DFT results

ilmenite-type manganese metagermanate (#148), -2% [0001] uniaxial strain
functional: PET-OMat-S (machine-learned potential)
volume: 10.8 Å³ per atom
experiment: unstrained MnGeO3 (Pbca): volume = 12.07 Å³/atom (diffraction)

rhombohedral Cu<sub>3</sub>FeSi<sub>4</sub> (#146)
functional: PBE
volume: 12.5 Å³ per atom

tetragonal VTaO<sub>4</sub> (#115)
functional: PBEsol
volume: 9.8 Å³ per atom

hexagonal CoSb<sub>6</sub>Te<sub>2</sub> (#189)
functional: PET-OMat-S (machine-learned potential)
volume: 27.0 Å³ per atom

Sr2RuSnO6 (C2/m)
functional: PBE
volume: 13.2 Å³ per atom

trigonal InAl<sub>2</sub>N<sub>3</sub> (#156), -2% [1-100] uniaxial strain
functional: PET-MAD-S 1.6+D3(BJ) (machine-learned potential)
volume: 11.8 Å³ per atom

monoclinic Ag<sub>3</sub>In<sub>4</sub>Sn (#6), +1% [001] uniaxial strain
functional: LDA
volume: 21.7 Å³ per atom

monoclinic BaGa<sub>2</sub>As<sub>2</sub> (#14)
functional: PBEsol
volume: 25.3 Å³ per atom
experiment: volume = 25.62 Å³/atom (200 K, diffraction)

orthorhombic ordered Ta<sub>5</sub>Ge<sub>1.5</sub>Si<sub>1.5</sub> (#42), +3% [001] uniaxial strain
functional: LAK
volume: 16.9 Å³ per atom

rhombohedral ordered InSe<sub>0.5</sub>S<sub>0.5</sub> (#160), +0.75% [0001] uniaxial strain
functional: PBE+D3(BJ)
volume: 27.9 Å³ per atom

monoclinic ScInO<sub>2</sub>Se (#10), under 5 GPa pressure
functional: PBEsol
volume: 15.8 Å³ per atom

rhombohedral KO<sub>3</sub>I
functional: PBE
volume: 18.8 Å³ per atom
experiment: KO3I (P1): volume = 17.76 Å³/atom (diffraction)